{"compound": "Ba₃Br₂Ge", "space_group": "P3̄m1", "method": "r2SCAN+rVV10", "cell volume per atom [A^3/atom]": 33.6}
{"compound": "B₅CLa", "space_group": "P4mm", "method": "r2SCAN meta-GGA", "cell volume per atom [A^3/atom]": 9.8}
{"compound": "Be₂N₂Zn", "space_group": "I4/mmm", "method": "r2SCAN meta-GGA", "cell volume per atom [A^3/atom]": 10.1}
{"compound": "CsO₂Sc", "space_group": "R3m", "method": "DFT (PBEsol)", "cell volume per atom [A^3/atom]": 15.8}
{"compound": "CsRh3PbS2", "space_group": "R-3m", "method": "DFT (PBEsol)", "cell volume per atom [A^3/atom]": 25.8}
{"compound": "Sb2O2ICl", "space_group": "C2/m", "method": "r2SCAN meta-GGA", "cell volume per atom [A^3/atom]": 26.3}
{"compound": "HO₅PZn₂", "space_group": "P1̄", "method": "r2SCAN meta-GGA", "cell volume per atom [A^3/atom]": 10.8, "experiment": "volume 10.82 Å³/atom (diffraction)"}
{"compound": "B₂HLi₃", "space_group": "Cmcm", "method": "DFT (PBE)", "cell volume per atom [A^3/atom]": 10.4}
{"compound": "Ca2ThHfAs4", "space_group": "P2/m", "method": "r2SCAN+rVV10", "cell volume per atom [A^3/atom]": 24.9}
{"compound": "LaN₂", "space_group": "Immm", "method": "DFT (PBEsol)", "cell volume per atom [A^3/atom]": 15.1}
{"compound": "BrC₂FY₂", "space_group": "C2/m", "method": "r2SCAN+rVV10", "cell volume per atom [A^3/atom]": 17.6}
{"compound": "ordered SrAuGe₀.₅Si₀.₅", "space_group": "P6̄m2", "method": "r2SCAN meta-GGA", "cell volume per atom [A^3/atom]": 24.9}
{"compound": "CS₂Sc₃", "space_group": "R3̄m", "method": "r2SCAN meta-GGA", "cell volume per atom [A^3/atom]": 16.3}
{"compound": "rock-salt IK", "method": "r2SCAN+rVV10", "cell volume per atom [A^3/atom]": 43.0, "experiment": "volume 43.78 Å³/atom (diffraction)"}
{"compound": "BiTi2NCl2", "space_group": "P2/m", "method": "optB86b-vdW", "cell volume per atom [A^3/atom]": 20.1}
{"compound": "K2PdBr6", "space_group": "Fm-3m", "method": "HSE06+D3", "cell volume per atom [A^3/atom]": 28.6}